Calculated properties

At the DFT-r2SCAN level, Pd2Sb2S5 (P-3m1) shows a mean atomic volume of 20.7 Å3/atom.

According to DFT-r2SCAN, NaNbSiO5 (Cc) has a mean atomic volume of 12.2 Å3/atom.

According to r²SCAN+rVV10, RbAuBrCl2 (C2/m) has a mean atomic volume of 29.8 Å3/atom.

According to r²SCAN+rVV10, CaGe2F6 (P2_1/c) has a mean atomic volume of 19.6 Å3/atom.

At the DFT-PBE level, Cs2PbSe2 (Pm) shows a mean atomic volume of 45.8 Å3/atom.

According to r²SCAN+D4, Zr2TiTe2 (I4/mmm) has a mean atomic volume of 25.1 Å3/atom.

According to r²SCAN+rVV10, LiCeBr5 (I-4) has a mean atomic volume of 31.8 Å3/atom.

According to DFT-r2SCAN, LaSi2 (P6/mmm) has a mean atomic volume of 21.7 Å3/atom.

According to DFT-PBEsol, RhZr2N2 (I4/mmm) has a mean atomic volume of 12.4 Å3/atom.

According to r²SCAN+U, CsLiMoO4 (lithium cesium molybdate) (Pc) has a mean atomic volume of 20.7 Å3/atom.

According to r²SCAN+rVV10, PdPt3S4 (Cmmm) has a mean atomic volume of 18.5 Å3/atom.

At the DFT-r2SCAN level, LiPt4Ga8 (Pm-3m) shows a mean atomic volume of 16.4 Å3/atom.

According to DFT-r2SCAN, B2 CaPd has a mean atomic volume of 21.5 Å3/atom.

According to DFT-r2SCAN, SrPbO3 (R3c) has a mean atomic volume of 14.9 Å3/atom. In the lab, SrPbO3 (Pnma) shows a volume of 14.54 Å³/atom (diffraction).

According to DFT-HSE06, CuAl2AsSe2 (I-4m2) has a mean atomic volume of 22.3 Å3/atom.

At the r²SCAN+rVV10 level, BaMo3Te3 (P6_3/m) shows a mean atomic volume of 25.9 Å3/atom.

At the r²SCAN+rVV10 level, BaI4 (P2_1) shows a mean atomic volume of 43.6 Å3/atom.

At the DFT-r2SCAN level, LaPt2CdIn (I-4m2) shows a mean atomic volume of 22.3 Å3/atom.

According to DFT-r2SCAN, CaBeB2O5 (I-4) has a mean atomic volume of 14.0 Å3/atom. In experiments on CaBeB2O5 (P21/c), the volume is 9.16 Å³/atom (diffraction).

According to DFT-r2SCAN, HfIr2B2C (I4/mmm) has a mean atomic volume of 11.9 Å3/atom.

According to r²SCAN+rVV10, Rb2CrO4 (rubidium chromate) (Pnma) has a mean atomic volume of 17.9 Å3/atom. As measured, it has a volume of 18.45 Å³/atom (293 K, diffraction).

According to DFT-r2SCAN, HgZn(SCN)4 (I-4) has a mean atomic volume of 20.3 Å3/atom. In experiments on HgZn(SCN)4 (I-4), the volume is 19.51 Å³/atom (293 K, diffraction).

According to r²SCAN+rVV10, Tl2In2Te3 (R-3m) has a mean atomic volume of 36.1 Å3/atom.

According to r²SCAN+rVV10, AgSb5S8 (P-1) has a mean atomic volume of 24.6 Å3/atom.

According to DFT-r2SCAN, PbAlF5 (P4) has a mean atomic volume of 14.0 Å3/atom.

According to r²SCAN+rVV10, Ga2SnSiS6 (P1) has a mean atomic volume of 23.0 Å3/atom.

According to DFT-PBEsol, HfCo3B2 (P6/mmm) has a mean atomic volume of 9.9 Å3/atom. In the lab, it shows a volume of 10.27 Å³/atom (diffraction).

At the DFT-r2SCAN level, Rb3NaF4 (R-3m) shows a mean atomic volume of 19.5 Å3/atom.

According to DFT-r2SCAN, Li2MoZn7 (Cmmm) has a mean atomic volume of 13.9 Å3/atom.

According to DFT-HSE06, AcZn3N3 (R-3) has a mean atomic volume of 14.4 Å3/atom.

At the DFT-r2SCAN level, MgZn(SeCN)4 (P-1) shows a mean atomic volume of 19.6 Å3/atom.

According to DFT-r2SCAN, Bi3S4 (P2_1/m) has a mean atomic volume of 27.9 Å3/atom.